We ran DFT-r2SCAN on an orthorhombic Co3SiN4(010) slab [Pmn21] and found that its surface energy is 1.37 J/m². We ran DFT-r2SCAN on a triclinic Cd3Na14Sb4O20(01-1) slab [P-1] and found that its surface energy is 1.02 J/m². We ran DFT-r2SCAN on hexagonal Ti11Sc9Si12 [P-62m] and found that its formation energy is -0.79 eV per atom. We ran HSE06 with spin-orbit coupling where it matters, at 300 K on orthorhombic ordered Sc0.25Ga0.75N [Cmcm] (carriers: holes) and found that its density-of-states mass of the holes in HSE06 is 3.39 mₑ. When a tetragonal Rh2CoTi(101) slab [P4/mmm] is calculated with DFT-r2SCAN, the surface energy is 2.46 J/m². We ran DFT-r2SCAN on tetragonal Cd5Au3 [I4/mcm] and found that its volume is 19.8 Å³ per atom. As measured, it has a volume of 19.25 Å³/atom (diffraction). We ran DFT-HSE06 on monoclinic lutetium oxide hydroxide [P21/m] and found that its calculated band gap is 5.59 eV. When cubic ordered K2Hg0.75Cd0.25Te [Pm-3m] is calculated with G0W0 with spin-orbit coupling, the calculated band gap is 2.09 eV.